DFT results

At the PBE level, the (11-20) facet of trigonal Ga3PAsSb [P3m1, #156] (film thickness 8.1 Å) shows an electron affinity χ of 3.8 eV.
At the PBE+D3(BJ) level, trigonal MgZn2O3 [P3m1, #156] shows a theoretical widest band gap in the vicinity of the Fermi level of 1.329 eV and a theoretical ε(lowest unoccupied) − ε(highest occupied) of 1.329 eV. Experimentally, MgZn2O3 (alloy, P63mc) has a band gap of 3.99 eV (film, optical transmission).
According to PBEsol, the (10-10) facet of hexagonal MnBi [P6_3/mmc, #194] (film thickness 14.6 Å) has an average nearest-neighbour interatomic distance of 2.776 Å, a z_max − z_min of the slab's atomic positions of 13.37 Å and a shortest nearest-neighbor distance of 2.709 Å.
According to r²SCAN, orthorhombic ordered Sn0.0625Ge0.0625Si0.875 [Amm2, #38] (remark: doubtful: it includes the strain energy of another functional's geometry) has a mixing energy relative to GeSi7 and SnSi7 in the I-42m structure of 4.906 meV/atom.
According to r2SCAN+D4, a sheet of InGaS2 [P63mc] (2 layers) (remark: doubtful) has an electron affinity χ of 4.8 eV.
According to PBEsol, the (1 0 0) facet of orthorhombic Sn2CGe [Pmn2_1, #31] (film thickness 5.8 Å) has a theoretical band-gap energy of 0.0 eV.
At the MACE-MPA-0+D3(BJ) (machine-learned potential) level, selenium at the sulfur position in orthorhombic CuBiSCl2 [Cmcm, #63] (substituted fraction x = 1/6) shows a substitution energy of 0.3 eV.
According to PET-OMat-S (machine-learned potential), a neutral hafnium vacancy defect in rhombohedral Hf2CN [R-3m, #166] (28-atom cell, μ_i = μ_i(pure element)) has an energy of formation of 4.8 eV.
At the r2SCAN+rVV10 level, the neutral oxygen interstitial in orthorhombic C [Fmmm, #69] (48-atom cell, μ_i = μ_i(pure element)) shows an energy of formation of 1.6 eV.
At the PBEsol level, the (100) surface of LiCuO2 [C2/m] (12.5 Å film) shows an electron affinity χ of 5.8 eV.
According to PBEsol, the (0 1 0) facet of orthorhombic ordered TaW0.5Mo0.5Si4 [Cmm2, #35] (film thickness 4.0 Å) has a DOS within ~0.2 eV of E_F of 0.989 states/eV per atom.
According to PBE, tetragonal TaTe4 [P4/mcc, #124] (remark: doubtful: the k-mesh, or the interpolation on it, may be too coarse) has a largest normal-mode wavenumber at the simulation cell's Brillouin-zone center of 171.6 cm^-1.